{"compound": "MnTe", "space_group": "P63/mmc", "system": "at 2 GPa", "method": "r2SCAN", "largest on-site spin moment [μ_B]": 4.009, "observed": "MnTe (P63/mmc): ordered moment = 4.62 μB (for Mn, at 2 K, by neutron diffraction, on a single crystal)"}
{"compound": "MgSbF5", "space_group": "P21/c", "system": "+0.8% biaxial strain in the (010) plane", "method": "PBE", "maximum first-shell Sb–neighbour separation r_max [Å]": 2.335, "strain along the (010) plane normal [%]": -0.575}
{"compound": "Al1 As3 Ga2", "space_group": "P3m1, No. 156", "system": "(0001) biaxial strain, ε = +1.6%", "method": "PBE", "strain-induced change in total energy [meV per atom]": 4.950, "mean in-plane normal stress in the tension-positive convention [GPa]": 2.174}
{"compound": "Nb2W2S7Se", "space_group": "Pm", "system": "-2.4% uniaxial strain along [100]", "method": "PBE+D3(BJ)", "strain-induced change in total energy [meV per atom]": 6.253, "uniaxial stress (tension positive) [GPa]": -4.605}
{"compound": "N4 Si1 Zr2", "space_group": "Pm, No. 6", "method": "PET-OMAD-S (machine-learned potential)", "formation enthalpy [eV/atom]": -1.2}
{"compound": "N8 Sn6 Sr1", "space_group": "Imm2, No. 44", "method": "r2SCAN", "harmonic mean of the directional hole effective masses [m0]": 2.076}
{"compound": "Mo5 W2", "space_group": "C2/m, No. 12", "system": "uniaxial [001] strain of -0.5%", "method": "WC", "mean atomic volume [Å^3/atom]": 16}
{"compound": "Mo1 Ti1", "space_group": "Pm-3m, No. 221", "method": "PET-OMat-S (machine-learned potential)", "formation enthalpy [eV/atom]": 0.0}
{"compound": "La2RuAlO6", "space_group": "Fm-3m", "method": "MACE-MPA-0 (machine-learned potential)", "compression modulus [GPa]": 192}
{"compound": "Sn2GeSiO8", "space_group": "P2/m", "system": "+3% biaxial strain in the (001) plane", "method": "PBEsol", "effective mass of electrons [m0]": 0.21}
{"compound": "Os4 Pd1 Ru1", "space_group": "Cmme, No. 67", "method": "r2SCAN", "remark": "doubtful: it includes the strain energy of another functional's geometry", "formation enthalpy [eV/atom]": 0.6}
{"compound": "Si5C4Ge", "space_group": "R3m", "system": "at 12 GPa", "method": "GFN1-xTB (tight binding)", "remark": "doubtful: it relaxed to a cell whose proportions differ from the given one's by over 8%", "mean atomic volume [Å^3/atom]": 12}
{"compound": "Ag1 Al3", "space_group": "P4/mmm, No. 123", "system": "(001) biaxial strain, ε = -3%", "method": "PBE", "softest optical mode frequency at q = 0 (negative if unstable) [cm^-1]": 70.75}
{"compound": "Cd2ZnSeTe2", "space_group": "P3m1", "method": "PBEsol", "compression modulus [GPa]": 46}
{"compound": "Cs2S3 (dicesium trisulfide)", "space_group": "Cmc2_1, No. 36", "method": "PBE0@PBE", "theoretical band gap [eV]": 3.2}
{"compound": "Li2NbBiO6", "space_group": "R-3", "system": "+2.25% biaxial strain in the (0001) plane, other dimensions held", "method": "PBEsol", "harmonic mean of the directional hole effective masses [m0]": 2.273}